First-principles data

[r2SCAN meta-GGA] monoclinic ordered CdS0.75Se0.25 [Pm]: cell volume per atom = 26.3 Å3/atom
[HSE06 hybrid DFT] cubic Cu3Si [Fm-3m]: cell volume per atom = 12.1 Å3/atom
[GFN1-xTB (tight binding)] monoclinic Pb3CdSeTe3 [Cm], at 6 GPa: cell volume per atom = 26.7 Å3/atom
[PET-OMat-S (machine-learned potential)] orthorhombic CoIrNi2Si4 [Pmm2]: cell volume per atom = 12.1 Å3/atom
[GFN1-xTB (tight binding)] Sn4SiCGe4 [P1], at 1 GPa: cell volume per atom = 22.8 Å3/atom
[DFT (PBEsol)] monoclinic NbMoCr3C2 [Cm], -1% uniaxial strain along [001]: cell volume per atom = 10.5 Å3/atom
[rev-vdW-DF2] TaNb2WS8 [Imm2]: cell volume per atom = 18.6 Å3/atom
[r2SCAN+D3(BJ)] C2H6N10O2 [P-1]: cell volume per atom = 8.7 Å3/atom [measured: volume 8.77 Å³/atom (298 K, diffraction)]
[PET-OMat-S (machine-learned potential)] monoclinic Rb2Si2Se5 [C2/c]: cell volume per atom = 35.8 Å3/atom
[r2SCAN meta-GGA] monoclinic Cu4ZrSnS6 [Cm]: cell volume per atom = 19.9 Å3/atom
[mBEEF] CsKLaBiTe4 [P2/m]: cell volume per atom = 41.5 Å3/atom
[r2SCAN meta-GGA] tetragonal TiTa2Fe3 [P4/mmm] (remark: doubtful): cell volume per atom = 14.0 Å3/atom
[PET-OMat-S (machine-learned potential)] Y2Mn2Ga2Ge [C2/m]: cell volume per atom = 19.6 Å3/atom
[PET-MAD-S 1.6 (machine-learned potential)] monoclinic Pd2AlGe [P21/c]: cell volume per atom = 15.8 Å3/atom
[DFT (PBEsol)] trigonal Sr2MnZnO2SeS [P3m1]: cell volume per atom = 19.8 Å3/atom
[EAM (force field)] orthorhombic Cu3Ag [Pmm2]: cell volume per atom = 13.6 Å3/atom
[MACE-MPA-0 (machine-learned potential)] tetragonal Sc2Rh4Ag2B [I4/mmm]: cell volume per atom = 15.3 Å3/atom
[MACE-MPA-0+D3(BJ) (machine-learned potential)] monoclinic C4H9NO4Se [Pc]: cell volume per atom = 10.2 Å3/atom
[SevenNet-l3i5 (machine-learned potential)] orthorhombic TaNbMn [Imma]: cell volume per atom = 16.1 Å3/atom
[r2SCAN meta-GGA] cubic Mg2Sc6O [Fm-3m], -2.4% biaxial strain in the (001) plane: cell volume per atom = 20.4 Å3/atom
[r2SCAN meta-GGA] monoclinic In2B2PAs3 [Cm], +0.75% biaxial strain in the (010) plane: cell volume per atom = 19.9 Å3/atom
[SCAN] gamma-TiAl [P4/mmm]: cell volume per atom = 16.0 Å3/atom
[r2SCAN meta-GGA] tetragonal NaV2S2O [P4/mmm]: cell volume per atom = 17.1 Å3/atom
[DFT (PBEsol)] orthorhombic SrFeN2 [Cmce], +2.25% biaxial strain in the (100) plane: cell volume per atom = 14.0 Å3/atom
[DFT (PBEsol)] hexagonal Ru7Ge3Si [P-6m2]: cell volume per atom = 14.5 Å3/atom
[HSE06 hybrid DFT] Fe3As2O8 [P-1], +2% biaxial strain in the (001) plane: cell volume per atom = 13.1 Å3/atom
[optPBE-vdW] tetragonal Mo3GeSi5 [I4mm], -1% biaxial strain in the (110) plane: cell volume per atom = 13.9 Å3/atom
[DFT (PBEsol)] monoclinic FePt2Ni [P2/m]: cell volume per atom = 13.3 Å3/atom
[r2SCAN meta-GGA] monoclinic CoIr2Si4 [C2/m]: cell volume per atom = 13.7 Å3/atom
[SevenNet-0 (machine-learned potential)] monoclinic CuCdF5 [C2/m]: cell volume per atom = 13.9 Å3/atom
[SevenNet-0 (machine-learned potential)] tetragonal Pd4FeNi4 [I4/mmm]: cell volume per atom = 13.0 Å3/atom
[HSE06 hybrid DFT] tetragonal NbAu6Zn [P4/mmm]: cell volume per atom = 17.4 Å3/atom